crystal, symmetry, system, expt., functional, remark, result
TaSiC2, "R3m, #160", "neutral carbon antisite on the silicon site (C_Si), 28 atoms per supercell", -, optB88-vdW, -, density of electronic states g(E) within roughly 0.4 eV on either side of the Fermi level 0.362 states/eV per atom
Fe3Al, Fm-3m, -, "ordered moment 2.14 μB (D03, for Fe, the other Fe site, not Fe1)", LDA, -, density of electronic states g(E) within roughly 0.4 eV on either side of the Fermi level 1.128 states/eV per atom; degree of spin polarisation around EF -5.50 %; largest single-site spin moment (m_max) 2.234 μB
CuCo2S4, I41/amd, -, -, LDA, -, density of electronic states g(E) within roughly 0.4 eV on either side of the Fermi level 0.493 states/eV per atom
Mg-Al compound MgAl2, "Cmmm, #65", "neutral boron at an interstitial site (B_i), 36 atoms per supercell", -, PBE, -, density of electronic states g(E) within roughly 0.4 eV on either side of the Fermi level 0.393 states/eV per atom
CaFe2PAs, "I4mm, #107", "neutral phosphorus antisite on the arsenic site (P_As), 25 atoms per supercell", -, PBEsol, -, density of electronic states g(E) within roughly 0.4 eV on either side of the Fermi level 0.536 states/eV per atom
Y4Ge3, I-43d, -, -, LDA, -, density of electronic states g(E) within roughly 0.4 eV on either side of the Fermi level 0.416 states/eV per atom
Ti-Pd-Zn compound TiPd2Zn, "P4/mmm, #123", "manganese-on-titanium substitution (Mn_Ti), doped with 25% manganese", -, WC, -, density of electronic states g(E) within roughly 0.4 eV on either side of the Fermi level 0.685 states/eV per atom; degree of spin polarisation around EF -2.51 %; total spin moment per cell 4.468 μB; largest single-site spin moment (m_max) 3.909 μB
HfWCN, "P3m1, #156", "fluorine-on-carbon substitution (F_C), 1/9 substitution", -, PBEsol, -, density of electronic states g(E) within roughly 0.4 eV on either side of the Fermi level 0.330 states/eV per atom
Cr3TaCN3, "P3m1, #156", "boron-on-carbon substitution (B_C), 1/4 substitution", -, LDA, -, density of electronic states g(E) within roughly 0.4 eV on either side of the Fermi level 0.491 states/eV per atom
MoTaS2Se2, "P-6m2, #187", -, -, r2SCAN+rVV10, doubtful, density of electronic states g(E) within roughly 0.4 eV on either side of the Fermi level 0.381 states/eV per atom
LaPd2Ge2, I4/mmm, "Sr substituting for La, 1 in 5", -, r2SCAN, -, density of electronic states g(E) within roughly 0.4 eV on either side of the Fermi level 0.547 states/eV per atom
V2CN, "P4/mmm, #123", -, -, LDA, -, density of electronic states g(E) within roughly 0.4 eV on either side of the Fermi level 0.678 states/eV per atom
Hf2Ti5N7, C2/m, "C substituting for N (site 4 of 4), 14.3% C", -, PBEsol, -, density of electronic states g(E) within roughly 0.4 eV on either side of the Fermi level 0.367 states/eV per atom
Ge5C, "I-4m2, #119", "neutral germanium vacancy defect (Vac_Ge) (site 1 of 3), 30 atoms per supercell", -, GFN1-xTB (tight binding), -, density of electronic states g(E) within roughly 0.4 eV on either side of the Fermi level 0.264 states/eV per atom
molybdenum monoboride, "I4_1/amd, #141", -, -, r2SCAN, -, density of electronic states g(E) within roughly 0.4 eV on either side of the Fermi level 0.317 states/eV per atom
Co-Ni compound CoNi, "P-6m2, #187", -, "CoNi (alloy, Fm-3m): ordered moment 1.8 μB (for Co, neutron diffuse scattering)", PBEsol, -, density of electronic states g(E) within roughly 0.4 eV on either side of the Fermi level 1.122 states/eV per atom; degree of spin polarisation around EF -70.07 %; largest single-site spin moment (m_max) 1.656 μB
RbCu4S3, P4/mmm, -, -, LDA, doubtful, density of electronic states g(E) within roughly 0.4 eV on either side of the Fermi level 0.430 states/eV per atom
Ca5Si3 (calcium silicide), "Fmmm, #69", "tin-on-silicon substitution (Sn_Si) (8-fold site), 1/12 substitution", -, PBE, doubtful, density of electronic states g(E) within roughly 0.4 eV on either side of the Fermi level 0.401 states/eV per atom
pyrite palladium diselenide, -, "arsenic-on-selenium substitution (As_Se), doped with 12.5% arsenic", -, PBE, -, density of electronic states g(E) within roughly 0.4 eV on either side of the Fermi level 0.520 states/eV per atom
fluorite-type cobalt disilicide, -, "zinc-on-cobalt substitution (Zn_Co), 1/8 substitution", -, PW91, -, density of electronic states g(E) within roughly 0.4 eV on either side of the Fermi level 0.264 states/eV per atom
K2Ag8Te3Se3, Pmm2, -, -, PBEsol, -, density of electronic states g(E) within roughly 0.4 eV on either side of the Fermi level 0.342 states/eV per atom
ordered Sn0.5Ge0.5, "R-3m, #166", "phosphorus-on-germanium substitution (P_Ge), doped with 12.5% phosphorus", -, LAK, -, density of electronic states g(E) within roughly 0.4 eV on either side of the Fermi level 0.159 states/eV per atom
Sc2BC2, "I4/mmm, #139", "zirconium-on-scandium substitution (Zr_Sc), 1/10 substitution", -, LDA, -, density of electronic states g(E) within roughly 0.4 eV on either side of the Fermi level 0.351 states/eV per atom
β-tin Si, I41/amd, -, -, PBEsol, -, density of electronic states g(E) within roughly 0.4 eV on either side of the Fermi level 0.344 states/eV per atom